{"compound": "LiAgCS3", "space_group": "Cc, No. 9", "method": "GGA-PBEsol", "energy of formation [eV/atom]": -0.2}
{"compound": "CdHg4Te5", "space_group": "I-4m2, No. 119", "method": "SevenNet-0+D3(BJ) (machine-learned potential)", "lowest optical phonon at the zone centre (negative if imaginary) [cm⁻¹]": 10.52}
{"compound": "CdZnS2", "space_group": "P63mc, No. 186", "system": "(10-10) plane strained biaxially by -2%", "method": "GGA-PBEsol", "mean electron mass [m_e]": 0.15}
{"compound": "AgInAsI", "space_group": "R3m, No. 160", "system": "(11-20) plane strained biaxially by -4.5%, remaining dimensions unchanged", "method": "LDA", "energy relative to the unstrained cell [meV/atom]": 46.08, "mean in-plane stress, positive in tension [GPa]": -6.049}
{"compound": "MgAgP2", "space_group": "P-6m2, No. 187", "system": "pressurized to 6 GPa", "method": "GGA-PBE", "volume [Å³/atom]": 19}
{"compound": "Rb2MoO4", "space_group": "Fd-3m", "method": "GGA-PBEsol", "remark": "without LO-TO splitting", "top optical phonon [cm-1]": 882}
{"compound": "BaSr2VO5", "space_group": "I4/mcm, No. 140", "method": "PBE+U", "volume [Å³/atom]": 16}
{"compound": "Bi3SbSeTe5", "space_group": "Cm", "method": "PET-OMat-S+D3(BJ) (machine-learned potential)", "energy of formation [eV/atom]": -0.2}
{"compound": "SiSe2", "space_group": "I-42d, No. 122", "system": "constrained to the SiS2 lattice", "method": "rev-vdW-DF2", "calculated smallest direct gap [eV]": 1.226}
{"compound": "cubic perovskite PbSnO3", "space_group": "Pm-3m, No. 221", "method": "RPBE", "remark": "doubtful", "hole mass (harmonic mean over directions) [m_e]": 1.671}
{"compound": "CrFeCo4Ge2", "space_group": "R-3m, No. 166", "system": "(0001) plane strained biaxially by -2%", "method": "GGA-PBEsol", "lattice constant a [Å]": 3.926, "lattice constant c [Å]": 19.86, "density [g/cm³]": 9.186, "mean distance to the nearest neighbour [Å]": 2.397, "shortest distance from Ge to its first shell of neighbours [Å]": 2.387, "longest distance from Ge to its first shell of neighbours [Å]": 2.832}
{"compound": "Ta5VC2N4", "space_group": "Cm, No. 8", "method": "PET-OMat-S (machine-learned potential)", "shear modulus (Hill average) [GPa]": 167.6, "Young's modulus (Hill average) [GPa]": 422.1, "Poisson's ratio (Hill average)": 0.260, "longitudinal speed of sound in a polycrystal [km/s]": 6.420, "transverse speed of sound in a polycrystal [km/s]": 3.659, "elastic Debye temperature [K]": 537.1}
{"compound": "SrCdPF", "space_group": "P4/nmm, No. 129", "method": "r2SCAN0", "calculated band gap [eV]": 3.0}
{"compound": "AuGaSeTe", "system": "sheet", "method": "GGA-PBEsol", "mean distance to the nearest neighbour [Å]": 2.527, "height between the outermost atoms [Å]": 4.318, "lattice constant a [Å]": 4.141, "mean distance from the Au site to its 4 nearest neighbours [Å]": 2.468}
{"compound": "Sn2Ge2SSe3", "space_group": "Pm, No. 6", "system": "(001) plane strained biaxially by +3%", "method": "r2SCAN+rVV10", "longest distance from Ge to its first shell of neighbours [Å]": 2.612, "strain normal to the (001) plane [%]": -1.942}
{"compound": "Ta", "space_group": "Im-3m, No. 229", "system": "(110) plane strained biaxially by +4.5%", "method": "spline MEAM (force field)", "energy relative to the unstrained cell [meV/atom]": 64.47, "mean in-plane stress, positive in tension [GPa]": 11.30}
{"compound": "Li2EuGaF7", "space_group": "Imma, No. 74", "method": "PBE+U", "volume [Å³/atom]": 13}
{"compound": "Mg2TiGeO6", "space_group": "R3, No. 146", "system": "(0001) plane strained biaxially by +1%", "method": "rigid-ion Morse (force field)", "energy relative to the unstrained cell [meV/atom]": 2.703, "mean in-plane stress, positive in tension [GPa]": 4.191}
{"compound": "CdZnTe2", "space_group": "P3m1, No. 156", "system": "(0001) plane strained biaxially by -0.75%", "method": "PBE+D3(BJ)", "hole mass (harmonic mean over directions) [m_e]": 0.204, "energy relative to the unstrained cell [meV/atom]": 0.877, "mean in-plane stress, positive in tension [GPa]": -0.608}
{"compound": "NbVWS8", "space_group": "Cm, No. 8", "method": "r²SCAN", "remark": "doubtful: it includes the strain energy of another functional's geometry", "energy of formation [eV/atom]": -0.5}
{"compound": "LiBiO3", "space_group": "R-3, No. 148", "method": "GGA-PBE", "remark": "doubtful", "static permittivity": 15}
{"compound": "Ir2ZnC2", "space_group": "I4/mmm", "method": "SevenNet-l3i5 (machine-learned potential)", "remark": "doubtful: it relaxed to a cell whose proportions differ from the given one's by over 8%", "shear modulus (Hill average) [GPa]": 30.18, "Young's modulus (Hill average) [GPa]": 86.06, "elastic constant C11 [GPa]": 239.8, "elastic constant C12 [GPa]": 183.7, "elastic constant C13 [GPa]": 162.9, "elastic constant C33 [GPa]": 238.9}
{"compound": "alpha-AlAsO4", "system": "(0001) plane strained biaxially by +1%", "method": "PET-OMat-S (machine-learned potential)", "volume [Å³/atom]": 15, "measured": "unstrained AlAsO4 (P3121): volume 13.63 Å³/atom (293 K, diffraction)"}
{"compound": "NaBaZrBiO6", "space_group": "P4/nmm, No. 129", "method": "GGA-PBE", "calculated band gap [eV]": 1.2}
{"compound": "CsKSnCl6", "space_group": "F-43m, No. 216", "system": "uniaxial ε_[001] = -2.4%, ε⊥ = 0", "method": "GGA-PBE", "mean electron mass [m_e]": 0.58}
{"compound": "KLaHfPbO6", "space_group": "F-43m, No. 216", "method": "WC", "remark": "doubtful", "mean electron mass [m_e]": 0.39}
{"compound": "ZrNb5C6", "space_group": "C2/m, No. 12", "method": "MACE-MPA-0 (machine-learned potential)", "remark": "without LO-TO splitting", "top optical phonon [cm-1]": 638}
{"compound": "Ni5AuZn6", "space_group": "Pmmm, No. 47", "method": "GGA-PBE", "volume [Å³/atom]": 13}
{"compound": "α-WB", "space_group": "I41/amd, No. 141", "system": "(001) plane strained biaxially by -3%", "method": "r2SCAN+rVV10", "density of states within about 0.2 eV of the Fermi level [states/eV per atom]": 0.273}
{"compound": "Ti5VC4", "space_group": "P-3m1, No. 164", "method": "PET-OMat-S (machine-learned potential)", "remark": "without LO-TO splitting", "top optical phonon [cm-1]": 666}
{"compound": "MAB phase Mo2AlB2", "space_group": "Cmmm, No. 65", "method": "GGA-PBEsol", "volume [Å³/atom]": 11}
{"compound": "Ta3Nb3C2N4", "space_group": "Pm", "system": "-1.5% biaxial strain in the (010) plane", "method": "GGA-PBE", "volume [Å³/atom]": 12}